Simulation summary

* MgZn3O4 in P-43m, at 6 GPa: AM05 computed energy band gap 1.5 eV; vs observed: Mg0.25Zn0.75O (alloy, wurtzite, P63mc): band gap = 3.8 eV (film, 300 K, optical absorption)
* TaScO4 in I-4m2, no. 119: DFT-LDA low-frequency dielectric constant 26
* ordered Sn0.25Ge0.75 in Pmn21, no. 31: GGA-PBEsol ΔHf 0.0 eV/atom
* V2CdZnCu2O8 in C2/m, no. 12, +4.5% biaxial strain parallel to (001): r²SCAN+D3(BJ)-ATM minimum optical phonon frequency ω_min at the Γ point (imaginary modes negative) -42.13 1/cm, average ε∞ 5.765, direction-averaged n(0) 2.401
* D03 AlFe3, +1% biaxial strain parallel to (001): HSE12s computed energy band gap 0.0 eV; vs observed: unstrained AlFe3 (Fm-3m): band gap = 0 eV (metallic, no gap)
* ordered Ba0.75Sr0.25 in Fm-3m, no. 225: r²SCAN V/N 63 Å3/atom
* Cs2RbSbF6 in Fm-3m: PET-MAD-S 1.6 (machine-learned potential) minimum optical phonon frequency ω_min at the Γ point (imaginary modes negative) -74.35 1/cm
* GeC2O4 in C2/c, no. 15: rev-vdW-DF2 (remark: doubtful) electron effective mass m* 4.06 m0
* PbMgK2Te4 in I-42m, no. 121: B3PW91 computed lowest direct bandgap 1.426 eV
* Mo5WN3 in P3m1, no. 156: HSE V/N 12 Å3/atom
* Cu3ZnLa2 in Pmm2, no. 25: PET-OMat-S (machine-learned potential) GH 13.50 GPa, aggregate Young's modulus Y (VRH) 37.68 GPa, νH 0.396, polycrystalline longitudinal elastic wave velocity vl 3.351 km/s, transverse elastic wave velocity in the polycrystal 1.392 km/s, θD from the mean sound velocity 169.4 K
* MoHfSe4 in C2/m, no. 12: rVV10 ΔHf -0.8 eV/atom